formula	symmetry	system	method	remark	result	observed
Co	Fm-3m	no spin	WC	-	DOS within ~0.4 eV of E_F 2.128 states/eV per atom	-
WS2	-	sheet, +2% uniaxial strain in its plane, at right angles to a shortest lattice vector	GGA-PBEsol	-	electron affinity 3.91 eV	-
VTe₂	-	atomically thin sheet	revPBE	-	total magnetic moment per atom 0.28 μ_B/atom	-
CsScMo₂O₈	P3̄m1	uniaxially strained by -0.5% along [11̄00]	GGA-PBE	-	unit cell dimension a 5.861 angstrom; c-axis length 8.412 angstrom; ρ_calc 3.291 g/cc; average nearest-neighbor distance ⟨d_NN⟩ 1.931 angstrom; shortest Sc nearest-neighbour distance 2.100 angstrom; longest center-to-vertex distance in the Sc coordination polyhedron 2.104 angstrom	-
rutile SnO₂	P4₂/mnm	uniaxially strained by -2% along [001]	PET-OMat-S (machine-learned potential)	-	average volume per atom 12.6 Å3/atom	unstrained SnO2 (P42/mnm): volume = 11.91 Å³/atom (diffraction)
ordered Mg₀.₈Zn₀.₂Se	C2/m	-	r²SCAN	doubtful: it includes the strain energy of another functional's geometry	E_form -1.26 eV atom⁻¹	-
Fe₂PtPdNi₂	P2/m	+2.25% shear deformation between [001] and [010]	GGA-PBE	-	total magnetic moment per atom 1.28 μ_B/atom	-
SnPb2S3	I4/mmm	+0.75% uniaxial strain along [001]	GGA-PBE	-	unit cell dimension a 4.213 angstrom; c-axis length 18.01 angstrom; ρ_calc 6.538 g/cc; average nearest-neighbor distance ⟨d_NN⟩ 2.959 angstrom; shortest S nearest-neighbour distance 2.940 angstrom; longest center-to-vertex distance in the S coordination polyhedron 3.083 angstrom	-
ScY6Li	P-6m2	-	PET-MAD-S 1.6 (machine-learned potential)	-	E_form 0.10 eV atom⁻¹	-
ordered HfTe₀.₅Se₀.₅S	-	atomically thin sheet	GGA-PBEsol	-	electron band mass 0.34 m_0	-
TiSe	P63/mmc	-	GGA-PBEsol	-	E_form -1.20 eV atom⁻¹	TiSe (phase not stated): formation enthalpy = -222 kJ/mol (298.15 K, provisional value, uncertainty 42 kJ/mol, phase homogeneity range uncertain, calorimetry)
TiWRu₂	P4/mmm	-	GGA-PBE	-	unit cell dimension a 2.985 angstrom; c-axis length 6.633 angstrom; ρ_calc 12.19 g/cc; average nearest-neighbor distance ⟨d_NN⟩ 2.652 angstrom	-
Fe₃Co₂	Fmmm	under biaxial strain of +0.75% in the (001) plane	EAM (force field)	-	average volume per atom 11.6 Å3/atom	-
Co3Pt2Cu3Al8	Pmm2	+1.2% biaxial strain in the (001) plane	vdW-DF-C09	doubtful: the smearing may have much effect on the result	total magnetic moment per atom 0.04 μ_B/atom	-
SrRuO₃	Cmcm	at 5 GPa	GGA-PBEsol	-	DOS at the Fermi level 0.429 states/eV per atom	-
MnCoPtNi	Pmmm	under biaxial strain of +4.5% in the (001) plane	LDA	-	total magnetic moment per atom 1.05 μ_B/atom	-
CsYAg₈	C2/m	-	r²SCAN	doubtful: it includes the strain energy of another functional's geometry	E_form 0.07 eV atom⁻¹	-
Ru₃Si	Fm3̄m	-	r²SCAN	-	total magnetic moment per atom 0.72 μ_B/atom	-
Si2GeO6	C222	-0.8% uniaxial strain along [100]	GGA-PBE	-	unit cell dimension a 5.126 angstrom; cell length b 9.114 angstrom; c-axis length 5.724 angstrom; ρ_calc 2.792 g/cc; average nearest-neighbor distance ⟨d_NN⟩ 1.636 angstrom; shortest Ge nearest-neighbour distance 1.744 angstrom	-
AuZnP₃	C2/m	-	LDA	-	DOS within ~0.2 eV of E_F 0.245 states/eV per atom	-
AgTaP2	R-3m	at 10 GPa	SevenNet-0 (machine-learned potential)	-	average volume per atom 16.4 Å3/atom	-
δ-NbNi₃	-	under biaxial strain of +1.2% in the (010) plane	PET-MAD-S 1.6 (machine-learned potential)	-	E(ε) − E(0) 4.028 meV atom⁻¹; average of the two in-plane principal stresses (tension taken as positive) 4.503 GPa	-
RuIr2NbO8	Cmmm	-	GGA-PBEsol	-	average volume per atom 10.8 Å3/atom	-
Hf₄C₃N	R3̄m	under biaxial strain of -1.2% in the (112̄0) plane	GGA-PBEsol	-	DOS within ~0.2 eV of E_F 0.148 states/eV per atom; E(ε) − E(0) 6.594 meV atom⁻¹; average of the two in-plane principal stresses (tension taken as positive) -7.397 GPa	-
Sc₆AlN₇	Immm	-	GGA-PBE	-	ρ_calc 4.203 g/cc; average nearest-neighbor distance ⟨d_NN⟩ 2.207 angstrom; unit cell dimension a 3.150 angstrom; cell length b 4.494 angstrom; c-axis length 22.04 angstrom; average Al-site bond length (6 nearest neighbors) 2.174 angstrom	-
SrN₂	I4/mmm	-	GGA-PBEsol	-	average volume per atom 14.8 Å3/atom	-
ordered Sc₀.₆Al₀.₄N	C2/m	under biaxial strain of -3% in the (100) plane	GGA-PBEsol	-	average volume per atom 9.7 Å3/atom	-
HfZr₂Ta₃N₆	Pmm2	-	GGA-PBE	-	average volume per atom 11.4 Å3/atom	-
FeIrMn₂	Fm3̄m	uniaxially strained by +1% along [001]	LDA	-	average volume per atom 11.8 Å3/atom	-
RuMoN₂	P3̄m1	-	GGA-PBE	-	lowest Γ-point phonon frequency excluding acoustic modes (imaginary reported as negative) -116.3 cm-1	-
ordered CsI₀.₅Br₀.₅	Fm3̄m	-	GGA-PBEsol	-	average volume per atom 42.4 Å3/atom	-
Mn	Fm-3m	at 2 GPa	MEAM (force field)	-	average volume per atom 12.3 Å3/atom	Mn (I-43m) at ambient pressure: volume = 12.20 Å³/atom (diffraction)